With GGA-PBEsol, we obtain for rutile TiO₂ with 1 Ti replaced by Zr in a supercell of 8 formula units (commensurately strained (110) thin film on IrO₂, film space group Cm, ideal rutile frame with b ≥ a) (remark: not checked against measurements; for one orientation of the dopants; its symmetry isn't settled) a lattice parameter along the a axis of 4.518 Å, a b-axis lattice constant of 4.518 Å, a lattice constant c of 3.154 Å, a unit-cell volume per formula unit (V/Z) of 32.19 Å3 and a max. cell-angle deviation from 90° of 0.4 °.
With GGA-PBEsol, we obtain for nitrogen-deficient layered hexagonal GaN (no buckling allowed) with Zn at a cation fraction of 6.25% compensated by vacancies at 2.08% of the nitrogen positions (0 GPa, Ga₄₅Zn₃N₄₇ quasirandom supercell, single configuration) (remark: not checked against measurements) a cell parameter a of 3.326 Å and a c of 4.688 Å.
With r²SCAN, we obtain for orthorhombic LuPd₂Si [Pnma] (unit cell chosen so that a > b > c) a unit-cell edge length a of 7.162 Å, a b lattice parameter of 6.952 Å and a lattice constant c of 5.422 Å.
With GGA-PBEsol, we obtain for delta-YH2 [Fm-3m] a unit-cell edge length a of 5.153 Å. Measurements on it find a = 5.2 Å (fcc (beta phase, fluorite type), 300 K, quoted from earlier experiments).
Calculations on Al₀.₆₇Sc₀.₃₃N (wurtzite), Si content 12.5% of cation sites, compensating cation vacancies 4.17% of cation sites (0 GPa, Al₂₄Sc₁₆Si₆N₄₈ quasirandom supercell, single configuration) with r2SCAN+rVV10 (remark: not checked against measurements) yield a cell parameter a of 3.243 Å and a c of 4.985 Å.
With r²SCAN, we obtain for wurtzite GaN alloyed with B at 8.33% of the cation sites ((0001) film, εxx = εyy = -1%, single SQS cell (Ga₄₄B₄N₄₈)) (remark: not checked against measurements) a cell parameter a of 3.100 Å and a c of 5.128 Å.
With DFT-LDA, we obtain for Mg- and W-codoped o-ZrO₂ (Pca2₁), Mg at 3.12% and W at 3.12% of the cation sublattice (0 GPa, Zr₃₀MgWO₆₄ quasirandom supercell, single configuration) (remark: not checked against measurements) a cell parameter a of 5.205 Å, a b lattice parameter of 5.006 Å and a c of 5.025 Å.
With r²SCAN, we obtain for LaNi2Al3 [Cmcm] (axes c < b < a) a unit-cell edge length a of 10.215 Å, a b lattice parameter of 7.766 Å and a lattice constant c of 5.100 Å. Experimentally, it has a = 10.173, b = 7.834, c = 5.137 Å (diffraction, on the paper's own axes).